compound & space group & observed & functional & result \\
\hline
FeNi4Li3O8 & P-1 & - & r²SCAN+U & CBM effective mass 2.30 m_e \\
ZnEuCsTe3 & Cmcm & - & r²SCAN+rVV10 & nearest-neighbour bond length d(Zn–Te) 2.64 Å; nearest-neighbour bond length d(Eu–Te) 3.13 Å; nearest-neighbour bond length d(Cs–Te) 3.80 Å \\
C22H30N12O8Zn & P-1 & - & r²SCAN+rVV10 & me* (DOS) 9.4 m_e; conduction band effective density of states Nc at room temperature 7.3e+20 cm^-3; spacing of the two lowest CBs 0.00 eV; effective hole mass 17 m_e; valence band DOS mass 10 m_e; hole effective density of states (Nv) at room temperature 8.5e+20 cm^-3 \\
K2ZnHfO4 & I-4 & - & r²SCAN & O 2p orbital occupancy per atom 5.1; occupied O 2p band center relative to the valence band maximum -1.61 eV \\
V2IrPd5 & Amm2 & - & r²SCAN & ωp 3.14 eV; square root of the mean-square Fermi velocity 2.76 ×10⁵ m/s; ρ0 × λ 15.2 ×10⁻¹⁶ Ω m²; lowest Drude plasma frequency 2.21 eV; largest principal value of ωp 3.69 eV; ρλ along the most favorable axis 11.0 ×10⁻¹⁶ Ω m² \\
C10H10BrClN2OS & P-1 & - & r²SCAN+rVV10 & nearest-neighbour bond length d(H–N) 1.03 Å; nearest-neighbour bond length d(C–H) 1.08 Å; nearest-neighbour bond length d(C–O) 1.23 Å; nearest-neighbour bond length d(C–N) 1.33 Å; first-neighbor distance r(C–C) 1.38 Å; nearest-neighbour bond length d(C–S) 1.68 Å \\
Ta2PbBa3O9 & P-3m1 & - & r²SCAN shifted to the HSE06 gap & n⊥c (λ = 589 nm) 2.18; refractive index along the c axis at 589 nm 2.15 \\
Ra2Os7O18 & P-1 & - & r²SCAN & density of states at the Fermi energy 0.31 per eV per atom \\
KFePaO5 & C2/c & - & HSE & theoretical Eg (direct) 1.73 eV \\
CuNi4La2Ge3 & P-4m2 & - & r²SCAN & incompressibility 121 GPa \\
Al16Fe7Zr6 & Fm-3m & - & r²SCAN & formation energy per atom -0.42 eV atom⁻¹ \\
Au2PdMn2 & C2/m & - & r²SCAN & largest on-site spin moment (sphere-integrated) 4.17 μB \\
Al4Pt4Sr3 & Cmcm & - & r²SCAN & intensity reflection coefficient at 450 nm 48 %; intensity reflection coefficient at 550 nm 63 %; intensity reflection coefficient at 633 nm 60 %; intensity reflection coefficient at 650 nm 61 % \\
La6GeAs3P2 & C2/m & - & r²SCAN+rVV10 & ωp 2.10 eV; square root of the mean-square Fermi velocity 3.14 ×10⁵ m/s; ρ0 × λ 38.8 ×10⁻¹⁶ Ω m²; lowest Drude plasma frequency 1.84 eV; largest principal value of ωp 2.26 eV; ρλ along the most favorable axis 34.9 ×10⁻¹⁶ Ω m² \\
Ru10Er10C19 & Cm & - & r²SCAN & stiffness matrix element C44 109 GPa; stiffness matrix element C55 110 GPa; stiffness matrix element C66 94.5 GPa; stiffness matrix element C15 -0.6 GPa; stiffness matrix element C25 0.3 GPa; stiffness matrix element C35 0.1 GPa \\
PbC2O4·2H2O & Pnma & - & r²SCAN+rVV10 & CBM effective mass 9.70 m_e \\
Co2Bi11O20 & P1 & - & r²SCAN+U & energy above the hull (EAH) 53 meV per atom; density 8.59 g/cc; energy of formation including the spin-orbit interaction -1.146 eV atom⁻¹ \\
La3ONTe2 & Pnma & - & r²SCAN+rVV10 & me* (DOS) 3.6 m_e; conduction band effective density of states Nc at room temperature 1.7e+20 cm^-3; spacing of the two lowest CBs 0.00 eV; effective hole mass 0.82 m_e; valence band DOS mass 2.4 m_e; hole effective density of states (Nv) at room temperature 9.2e+19 cm^-3 \\
Ga13Mg3 & Amm2 & - & r²SCAN & width of the hyperbolic frequency range 0.00 eV; mean interband ε″ (800–2500 nm) 130 \\
La3P2 & P-3m1 & - & r²SCAN+rVV10 & incompressibility 45 GPa \\
InPdLu & P-62m & - & r²SCAN & modulus of rigidity (G) 35.8 GPa; tensile modulus 96.1 GPa; Poisson's ratio σ 0.34; density 10.6 g/cc; K 101 GPa; elastic anisotropy (universal index) 0.73 \\
Al2Au8Mn & P-1 & - & r²SCAN & μ_Mn 4.36 μB \\
C2H6AlF4N5 & Fdd2 & volume 9.29 Å³/atom (293 K, diffraction) & r²SCAN+rVV10 & V/N 9.2 A^3/atom \\
GaSAt & P21/c & - & r²SCAN+rVV10 & energy above the hull (EAH) 21 meV per atom; density 5.74 g/cc; energy of formation including the spin-orbit interaction -0.548 eV atom⁻¹ \\